DFT results

[sX-LDA] zinc sulphide in P6_3mc, #186, at a pressure of 10 GPa: calculated Eg = 3.63 eV; vs lab value: ZnS (sphalerite, F-43m) at ambient pressure: band gap 3.7 eV (0 K)
[r2SCAN] paramontroseite vanadium dioxide, (001)-plane biaxial strain: -1%: lattice parameter a = 9.188 Å, unit-cell parameter b = 2.807 Å, c-axis length = 4.848 Å, mass density = 4.406 g/cc, avg. NN distance rNN = 1.842 Å, shortest V–neighbor distance in the first coordination shell = 1.831 Å; vs lab value: VO2 (Pnma): a = 9.446 Å (quoted from Muller and Joubert, on the paper's own axes); unstrained VO2 (paramontroseite, orthorhombic, Pnma): density 4 g/cm³